DFT results

compound  space group  case  lab value  theory  remark  bulk elastic modulus [GPa]
Ba$_{2}$PbTiO$_{6}$ (barium lead titanium oxide)  Fm$\bar{3}$m  -  -  GGA-PBE  -  131
Zn$_{2}$STe  P3m1  -  -  GGA-PBEsol  -  61
CoNiGeSi  P21  -  -  PET-OMat-S (machine-learned potential)  -  170
zinc-blende AlP  F$\bar{4}$3m  -  bulk modulus = 95 GPa  r²SCAN  -  91
intermetallic AuCuSn$_{2}$  P$\bar{3}$m1  -  -  PET-OMAD-S (machine-learned potential)  -  85
intermetallic Sc$_{4}$HgPb  P$\bar{6}$m2  -  -  SevenNet-0 (machine-learned potential)  -  69
zinc-blende GaP  -  -  bulk modulus = 88.7 GPa (zincblende)  PBE+D3(BJ)  -  86
Ge3C  P-4m2  -  -  revPBE  -  81
AuAlSb4O12  P2/m  -  -  SevenNet-l3i5 (machine-learned potential)  -  132
BaCaC2O6  R-3m  -  BaCaC2O6 (barytocalcite, monoclinic, P21/m): bulk modulus = 57 GPa (single crystal, 300 K, high-pressure single-crystal and powder XRD)  GGA-PBEsol  -  65
Sn$_{2}$GeSiO$_{8}$  P2/m  -  -  MACE-MPA-0 (machine-learned potential)  -  204
In5N2P2As  I-4m2  -  -  PET-OMAD-S (machine-learned potential)  -  82
YScH$_{6}$O$_{6}$  P$\bar{6}$  -  -  MACE-MPA-0 (machine-learned potential)  doubtful: the cell is unstable against strain in DFT  75
BiSbTe$_{3}$  C2/m  -  -  PET-OMat-S+D3(BJ) (machine-learned potential)  -  36
WAs (tungsten arsenide)  I4$_{1}$md  -  -  GGA-PBEsol  -  222
K$_{2}$Ca$_{2}$AsBi  P4mm  -  -  MACE-MPA-0 (machine-learned potential)  -  23
LiIn  Pm-3m  on the lattice of LiPb  unstrained LiIn (NaTl type, Fd-3m): bulk modulus = 39 GPa  GGA-PBE  -  16
WMoGeSi$_{3}$  Cm  -  -  PET-MAD-S 1.6 (machine-learned potential)  -  188
Al$_{4}$PAs$_{2}$Sb  P3m1  lattice parameters set to Ga$_{4}$PAs$_{2}$Sb values  -  GGA-PBEsol  -  72
InScAl$_{2}$O$_{6}$ (indium scandium aluminum oxide)  Cm  -  -  MACE-MPA-0+D3(BJ) (machine-learned potential)  -  132
Y2In3N5  R-3m  -  -  MACE-MPA-0 (machine-learned potential)  -  141
intermetallic Ru$_{3}$Al  Immm  -  -  PET-MAD-S 1.6 (machine-learned potential)  -  244
Ta$_{3}$NbC$_{4}$ (tantalum niobium carbide)  C2/m  -  -  PET-OMAD-S (machine-learned potential)  -  300
Ta  Im-3m  -  bulk modulus = 196.3 GPa  GGA-PBEsol  -  211